1. In2CaGeCl6 (R3, #146): DFT-LDA calculated Eg 3.33 eV
2. Zr2IrCo (R-3m): PBEsol+SOC calculated Eg 0.00 eV
3. RhNiCu3Al5 (P4mm), +2% biaxial strain in the (100) plane: r2SCAN meta-GGA calculated Eg 0.00 eV
4. CH3SiNO (Pnma, #62), +1% biaxial strain in the (001) plane: HSE06+D3 calculated Eg 7.19 eV
5. Sn8S3Se4Te (P4/mmm, #123): r2SCAN meta-GGA calculated Eg 0.00 eV
6. In3Sc4N7 (I4/mmm, #139): SOGGA11-X calculated Eg 3.37 eV
7. GaIn3As2Sb2 (Pmm2, #25), +3% biaxial strain in the (001) plane, other dimensions held: HSE06 hybrid DFT calculated Eg 0.00 eV
8. GaAl2WHf2 (C2/m, #12), +2.25% shear strain between [001] and [010]: HISS+SOC calculated Eg 0.00 eV
9. Mn5Ga (Cmmm), +0.5% biaxial strain in the (001) plane: r2SCAN meta-GGA (remark: doubtful) calculated Eg 0.00 eV
10. In3Se2S (P3m1, #156), at 6 GPa: HSE06+D3 calculated Eg 1.53 eV
11. GaK3F6 (I4/m, #87): DFT (PBEsol) calculated Eg 6.06 eV
12. In3ScMg2 (Cmmm, #65): SG4 calculated Eg 0.00 eV
13. Rh4As4Te3Se (R3): HSE06 hybrid DFT calculated Eg 0.92 eV
14. InGaSSe (Pmn21), +2% biaxial strain in the (001) plane, other dimensions held: DFT (PBEsol) (remark: doubtful: it relaxed to a cell whose proportions differ from the given one's by over 8%) calculated Eg 1.07 eV
15. WAg2Br6 (R-3, #148): vdW-DF-C09 (remark: doubtful: a missing or small moment may come from starting with too little spin, or none) calculated Eg 0.00 eV
16. PtTiSe2Te2 (P-3m1, #164): rev-vdW-DF2 calculated Eg 0.00 eV
17. SiO2 (P21, #4), +3% shear strain between [100] and [010]: HSE06 hybrid DFT calculated Eg 7.39 eV; vs lab value: unstrained SiO2 (amorphous): band gap 9.1 eV
18. IrO2 (Pa-3), at 20 GPa: r2SCAN meta-GGA calculated Eg 0.00 eV; vs lab value: IrO2 (rutile, P42/mnm) at ambient pressure: band gap 0 eV (metallic, no gap)
19. β-CuCNS (R3m): HSE06 hybrid DFT calculated Eg 3.54 eV; vs lab value: band gap 3.6 eV (beta, hexagonal (rhombohedral), powder, UV-visible absorption)
20. Ga4MgCa (P6/mmm, #191): vdW-DF-cx calculated Eg 0.00 eV
21. K4Ag3AuZr2S8 (C2), +0.8% uniaxial strain along [001]: PBE0-1/3 calculated Eg 3.88 eV
22. CuPdLa2O6 (R-3, #148), +3% biaxial strain in the (0001) plane, other dimensions held: PBEsol+DMFT calculated Eg 1.13 eV
23. CuAgNiCo (Pmm2, #25), +1% uniaxial strain along [001], other dimensions held: PBEsol+DMFT calculated Eg 0.00 eV
24. B6NP5 (Pmm2, #25): HSE06 hybrid DFT calculated Eg 1.71 eV
25. C7H5F2NO (P21, #4), at 4 GPa: DD-r2SCANH calculated Eg 5.82 eV
26. C12H12Br2Cl2CuN2 (P-1, #2), -1.5% biaxial strain in the (001) plane: HSE06+D3 calculated Eg 2.89 eV
27. Ba3Al2In4 (C2/m), at 1.5 GPa: HISS calculated Eg 0.00 eV
28. Mo2TaZrS8 (Pmm2, #25), +1% biaxial strain in the (010) plane: r2SCAN meta-GGA calculated Eg 0.00 eV
29. SbAl4PAs4 (Imm2), at 6 GPa: HSE06 hybrid DFT calculated Eg 0.00 eV
30. La2C2As4ClF (Pm, #6): vdW-DF-C09 calculated Eg 0.38 eV
31. AlZnNi4Ti2 (P-3m1, #164), -1.2% uniaxial strain along [1-100]: HSE06 hybrid DFT calculated Eg 0.00 eV
32. PbRbCl3 (I4/mcm, #140): HISS calculated Eg 3.46 eV